Computed values

Ti4C3N in Pm-3m was studied in PET-MAD-S 1.6 (machine-learned potential) (remark: without LO-TO splitting), where its highest optical phonon frequency at Γ equals 592 1/cm.
Within PBE, AuHgSn8 in C222, orthorhombic (+0.8% [100] uniaxial strain) is found to have a maximum first-shell Hg–neighbour separation r_max of 3.106 Å.
L12 MnNi3 ((111) biaxial strain, ε = +1%) was studied in r2SCAN (remark: doubtful: it includes the strain energy of another functional's geometry), where its E_strain equals -4.431 meV atom⁻¹.
BN in F-43m was studied in HSE06@PBE, where its calculated minimum direct band gap equals 10.56 eV. In experiments on BN (hexagonal (h-BN), P63/mmc), the smallest direct gap is 6.45 eV (film, doped, 300 K, photocurrent excitation spectroscopy).